Calculated properties

Task: estimate the PET-MAD-S 1.6+D3(BJ) (machine-learned potential) result for AlGaO3 [R3m, no. 160] (external pressure of 1.5 GPa).
Answer: cell volume per atom 9.6 Å^3/atom

Task: estimate the DFT (r2SCAN) result for HfZr2TiO8 [I-42m] (+2% biaxial strain in the (001) plane) (remark: without LO-TO splitting).
Answer: highest Γ-point phonon frequency 725 1/cm

Task: estimate the DFT (r2SCAN) result for Li2SiS3 [Cc].
Answer: electron effective mass 0.48 m_0

Q: What does DFT (PBEsol) give for BaMg4GeSi2 [P4/mmm]?
A: The softest optical mode frequency at q = 0 (negative if unstable) is 90.77 1/cm.

Q: What does DFT (r2SCAN) give for ordered Si0.25Ge0.75N [Pm, no. 6]?
A: The direction-averaged optical dielectric constant is 5.617 and the polarization-averaged long-wavelength refractive index is 2.370.

Task: estimate the PET-MAD-S 1.6 (machine-learned potential) result for NaClF6 [R-3].
Answer: cell volume per atom 12.5 Å^3/atom

Q: What does optB86b-vdW give for Co3GeNiSi3 [R3, no. 146] (remark: doubtful: it includes the strain energy of another functional's geometry)?
A: The formation energy per atom is -0.46 eV atom⁻¹.

Q: What does optB88-vdW give for Te2V3 [I4/mmm, no. 139] (remark: doubtful: it includes the strain energy of another functional's geometry)?
A: The formation energy per atom is -0.18 eV atom⁻¹.

Q: What does DFT (PBEsol) give for AgAu2In2Ni [C2, no. 5] (+3% (010) biaxial strain)?
A: The density of states within about 0.2 eV of the Fermi energy is 0.439 states/eV per atom, the total energy per atom referenced to zero strain is 11.45 meV/atom and the average in-plane stress (tensile positive) is 2.822 GPa.

Task: estimate the PET-OMat-S (machine-learned potential) result for Al3AsInSb3 [Cm, no. 8].
Answer: bulk modulus B0 49 GPa

Q: What does hybrid DFT (HSE06) give for B6Ge [R-3m, no. 166]?
A: The bulk modulus B0 is 170 GPa.

Q: What does GW (G₀W₀@r2SCAN) give for CdHg3S5Zn [R3m, no. 160]?
A: The calculated direct band gap is 0.727 eV.

Q: What does DFT (LDA) give for H3ISi [Pmn2_1, no. 31] (external pressure of 4.5 GPa)?
A: The cell volume per atom is 13.2 Å^3/atom.
Experiment gives H3ISi (P21/c) at ambient pressure a volume of 19.59 Å³/atom (diffraction).

Task: estimate the hybrid DFT (HSE06) result for IrSnSe [P21/c].
Answer: calculated direct band gap 1.400 eV and directional harmonic mean hole mass ⟨1/mh*⟩⁻¹ 0.309 m_0

Q: What does r2SCAN-L give for ScAgSSe [R3m]?
A: The formation energy per atom is -1.31 eV atom⁻¹.

Task: estimate the PBEsol+DMFT result for B4Rh2Ta [Immm, no. 71] (-1.5% uniaxial deformation along [001]).
Answer: calculated band gap Eg 0.00 eV

Q: What does DFT (r2SCAN) give for As4BeCdGe2 [I-4, no. 82] (+1% uniaxial deformation along [001])?
A: The calculated band gap Eg is 0.61 eV.

Task: estimate the DFT (PBEsol) result for FInMoO4 [C2/m, no. 12] (external pressure of 6 GPa) (remark: without LO-TO splitting).
Answer: highest Γ-point phonon frequency 991 1/cm

Task: estimate the vdW-DF3-opt1 result for As2B3Sb [P-4m2, no. 115].
Answer: cell volume per atom 15.1 Å^3/atom

Q: What does BLYP give for MoCo5 [Cmmm] (on the lattice of MoPd5) (remark: doubtful)?
A: The magnetic moment is 0.96 μ_B/atom.

Q: What does optB88-vdW give for BeSSeTe2Zn3 [Pmm2, no. 25]?
A: The formation energy per atom is -0.61 eV atom⁻¹.

Q: What does rVV10 give for Cd5Pt [P-6m2, no. 187]?
A: The cell volume per atom is 21.3 Å^3/atom.

Q: What does r2SCAN+rVV10+SOC give for AsBa4BiPb2Sb2 [Pm, no. 6] (lattice fixed to that of Ba4Hg2BiAsSb2)?
A: The density of states within about 0.2 eV of the Fermi energy is 0.180 states/eV per atom.

Task: estimate the WC result for PtS [P42/mmc] (-1.5% uniaxial strain along [100], other dimensions held) (remark: without LO-TO splitting).
Answer: highest Γ-point phonon frequency 481 1/cm

Q: What does hybrid DFT (HSE06) give for AsBiCdO6Sr [R3, no. 146]?
A: The calculated band gap Eg is 3.32 eV.

Q: What does DFT (r2SCAN) give for Br6KLiSn2 [R3, no. 146]?
A: The cell volume per atom is 35.0 Å^3/atom.

Task: estimate the PET-OMat-S (machine-learned potential) result for Al2AuNb [P4/mmm, no. 123].
Answer: cell volume per atom 16.4 Å^3/atom

Task: estimate the optB86b-vdW result for GaInPSb [P2_1/m, no. 11] (remark: doubtful: it includes the strain energy of another functional's geometry).
Answer: formation energy per atom 0.01 eV atom⁻¹

Q: What does DFT (r2SCAN) give for Ca4ClIN2 [R-3m, no. 166] (+1.2% (11-20) biaxial strain)?
A: The softest optical mode frequency at q = 0 (negative if unstable) is 60.49 1/cm.

Q: What does DFT (LDA) give for In2Ni [I4/mcm, no. 140]?
A: The cell volume per atom is 17.5 Å^3/atom.

Q: What does PET-OMAD-S (machine-learned potential) give for tetragonal KN3 (uniaxial ε_[100] = -3%, ε⊥ = 0)?
A: The total energy per atom referenced to zero strain is 2.238 meV/atom and the uniaxial stress (+ tensile, − compressive) is -1.511 GPa.

Task: estimate the DFT (PBEsol) result for Al2CaF2O8Si2Sr [C2, no. 5].
Answer: cell volume per atom 11.1 Å^3/atom